Simulation summary

Calculations on MoTiGeC<sub>3</sub> (space group P3m1, no. 156) with GGA-PBEsol (remark: without LO-TO splitting) yield a top zone-centre optical mode of 784 cm-1. With GGA-PBEsol, we obtain for Fe<sub>5</sub>Mn (space group P2/m, no. 10) an electronic density of states near the Fermi level (within about 0.4 eV) of 1.122 states/eV per atom, a spin polarization P close to the Fermi level of 45.20 % and a maximum site-projected spin moment of 2.153 μ_B. With GGA-PBEsol, we obtain for Al2GaB2P5 (space group Cm) (+4.5% uniaxial strain along [010]) a computed E<sub>g</sub>^dir of 0.564 eV. Calculations on VRb<sub>2</sub>F<sub>4</sub> (space group I4/mmm, no. 139) (+0.5% biaxial strain in the (001) plane) with HSE06 hybrid DFT yield a highest phonon frequency at q = 0 for the cell used in the calculation of 480.6 cm-1, a maximum site-projected spin moment of 2.442 μ_B, an elastic strain energy of 0.289 meV per atom and a mean in-plane normal stress in the tension-positive convention of 0.528 GPa. Calculations on ordered Sn<sub>0.25</sub>Ge<sub>0.75</sub>Te (space group P3m1, no. 156) with rVV10 yield an average volume per atom of 33.4 Å3/atom. With GGA-PBEsol, we obtain for ThCdK<sub>2</sub>Te<sub>4</sub> (space group P2/m, no. 10) a formation energy of -0.94 eV per atom. Calculations on Ru<sub>4</sub>NbSc (space group F-43m, no. 216) with vdW-DF-cx yield an average volume per atom of 15.5 Å3/atom. Calculations on K<sub>2</sub>PF<sub>5</sub> (space group I4mm, no. 107) with r2SCAN meta-GGA (remark: without LO-TO splitting) yield a top zone-centre optical mode of 720 cm-1. Calculations on Ga<sub>2</sub>ZnRu<sub>2</sub>Mg (space group P-3m1, no. 164) with BEEF-vdW yield a formation energy of -0.18 eV per atom. With PBE0, we obtain for gamma-gallium monoselenide (space group R3m, no. 160) (+1.6% uniaxial strain along [11-20], other dimensions held) a computed E<sub>g</sub>^dir of 2.333 eV. Experiment gives unstrained GaSe (R3m) a band gap of 2.0 eV. With HSE06 hybrid DFT, we obtain for Sc<sub>2</sub>PSe (space group P4/mmm, no. 123) (on the lattice of Sc2AsSe) an electronic density of states near the Fermi level (within about 0.2 eV) of 0.311 states/eV per atom and an average electron speed at the Fermi level of 7.613 10⁵ m/s. With HSE06 hybrid DFT, we obtain for NiPt<sub>2</sub>Co (space group P2/m, no. 10) a computed electronic band gap of 0.00 eV. With DFT-LDA, we obtain for Mo4CuPt3 (space group Amm2) an electronic density of states near the Fermi level (within about 0.2 eV) of 0.693 states/eV per atom. Calculations on GeSi<sub>11</sub> (space group P-4m2, no. 115) with TPSS (remark: doubtful) yield an average electron effective mass of 0.26 m_0. With HSE12, we obtain for Hf2WTiSi4 (space group Pmm2) an average volume per atom of 16.2 Å3/atom. With PET-OMAD-S (machine-learned potential), we obtain for Pt<sub>3</sub>Ti<sub>3</sub>Ge<sub>2</sub>C (space group I-4m2, no. 119) a lowest zone-center optical phonon frequency (negative if imaginary) of 53.27 cm-1. Calculations on ordered Al<sub>1.5</sub>In<sub>0.5</sub>S<sub>3</sub> (space group Cm, no. 8) (+2% biaxial strain in the (001) plane) with HSE06 hybrid DFT yield a computed electronic band gap of 3.59 eV. Calculations on Pt<sub>2</sub>Nb (space group Immm, no. 71) with r2SCAN meta-GGA yield an electronic density of states near the Fermi level (within about 0.2 eV) of 0.523 states/eV per atom and an average electron speed at the Fermi level of 6.428 10⁵ m/s. With PET-OMat-S (machine-learned potential), we obtain for HfZr3Cu2 (space group P4mm) an average volume per atom of 19.2 Å3/atom. Calculations on NiAs-type magnesium telluride with GGA-PBEsol yield a lowest zone-center optical phonon frequency (negative if imaginary) of 94.09 cm-1, an average lattice thermal conductivity at 300 K of 3.101 W/mK, a κ<sub>L</sub> perpendicular to c at 300 K of 2.632 W/mK, a phonon thermal conductivity along the c-axis at 300 K of 4.038 W/mK and a κ<sub>l</sub>,avg (300 K, no isotope scattering) of 3.156 W/mK. Calculations on Au<sub>3</sub>La<sub>2</sub>Sb (space group Pmm2, no. 25) with r2SCAN meta-GGA yield an electronic density of states near the Fermi level (within about 0.2 eV) of 0.456 states/eV per atom, an isotropically averaged Drude plasma energy of 3.014 eV and a directionally averaged resistivity–mean free path product of 26.38 10⁻¹⁶ Ω m². Calculations on AuIrTi<sub>4</sub> (space group P4/mmm, no. 123) with HSE06 hybrid DFT yield an average volume per atom of 16.1 Å3/atom. With r2SCAN meta-GGA, we obtain for Al<sub>2</sub>Sc<sub>5</sub>N<sub>7</sub> (space group R-3m, no. 166) (+1% biaxial strain in the (0001) plane) a lowest zone-center optical phonon frequency (negative if imaginary) of 91.98 cm-1, an average lattice thermal conductivity at 300 K of 15.02 W/mK, a κ<sub>L</sub> perpendicular to c at 300 K of 14.76 W/mK, a phonon thermal conductivity along the c-axis at 300 K of 15.55 W/mK and a κ<sub>l</sub>,avg (300 K, no isotope scattering) of 15.02 W/mK. Calculations on Zr<sub>3</sub>TiSSe<sub>7</sub> (space group P3m1, no. 156) (+0.5% biaxial strain in the (0001) plane) with HSE06+D3 yield a lattice parameter a of 3.725 Å, a lattice constant c of 24.87 Å, a density of 5.035 g/cc, an average nearest-neighbor distance ⟨d<sub>NN</sub>⟩ of 2.632 Å, a minimum first-shell distance around Se of 2.584 Å and a maximum first-shell Se–neighbour separation r<sub>max</sub> of 2.687 Å. Calculations on TaCuAg<sub>2</sub>Te<sub>4</sub> (space group P-42m, no. 111) with GGA-PBEsol yield a computed E<sub>g</sub>^dir of 1.601 eV. With HSE06 hybrid DFT, we obtain for AuLi<sub>5</sub>O<sub>4</sub> (space group C2/m, no. 12) a computed E<sub>g</sub>^dir of 3.763 eV. Calculations on AlB<sub>2</sub>N<sub>2</sub>P (space group I-4m2, no. 119) with HLE16 yield an average electron effective mass of 0.48 m_0. Calculations on Zn<sub>3</sub>HgCd<sub>2</sub>O<sub>6</sub> (space group P3m1, no. 156) with GGA-PBEsol yield an average volume per atom of 13.9 Å3/atom. With r²SCAN+D3(BJ), we obtain for Ag<sub>3</sub>K<sub>2</sub>RbSb<sub>2</sub> (space group R-3m, no. 166) a formation energy of -0.42 eV per atom. With mBEEF, we obtain for BaSrZnP2 (space group Cmc2_1) a m<sub>h</sub>* (harmonic average over directions) of 0.418 m_0. With r2SCAN meta-GGA, we obtain for Ga<sub>2</sub>AgHf<sub>3</sub> (space group P4/mmm, no. 123) a formation energy of -0.28 eV per atom. Calculations on CuRhTa<sub>2</sub> (space group P4/mmm, no. 123) with GGA-PBEsol yield an electrical resistivity at 300 K of 28.6 micro-ohm cm.